Simulation summary

SrNiOTe (space group Cmcm, orthorhombic) (P = 6 GPa) was studied in PBEsol, where its volume equals 18.7 Å³/atom. HfZrN (space group Cmmm, orthorhombic) (ε_[010] = +2%, uniaxial) was studied in r2SCAN, where its volume equals 15.9 Å³/atom. Within SCAN, VPtNi (space group Imm2, orthorhombic) (ε_[100] = -2%, uniaxial) is found to have a theoretical band gap of 0.00 eV. TiMoRu2 (space group P4/mmm, tetragonal) (ε_[001] = +1%, uniaxial) was studied in AM05, where its density of states within about 0.2 eV of the Fermi level equals 0.774 states/eV per atom and its mean Fermi velocity equals 4.322 10⁵ m/s. Within LDA, M'-type YTaO4 (-2.25% equibiaxial strain in (001), other strain components zero) is found to have a theoretical smallest direct gap of 4.385 eV. In experiments on unstrained YTaO4 (C2/c), the band gap is 5.0 eV (transmittance). Within r²SCAN+rVV10, CrBr2 (space group C2/m) (remark: not the ground state) is found to have a volume of 26.7 Å³/atom. Within vdW-DF, CaSrSn2Se6 (space group P4/mmm, tetragonal) (remark: doubtful: it includes the strain energy of another functional's geometry) is found to have an energy of formation of -0.63 eV/atom. Within PBEsol, zinc-blende CdO (+2% equibiaxial strain in (110), other strain components zero) is found to have a mean distance to the nearest neighbour of 2.226 Å, a shortest distance from O to its first shell of neighbours of 2.226 Å and a longest distance from O to its first shell of neighbours of 2.227 Å.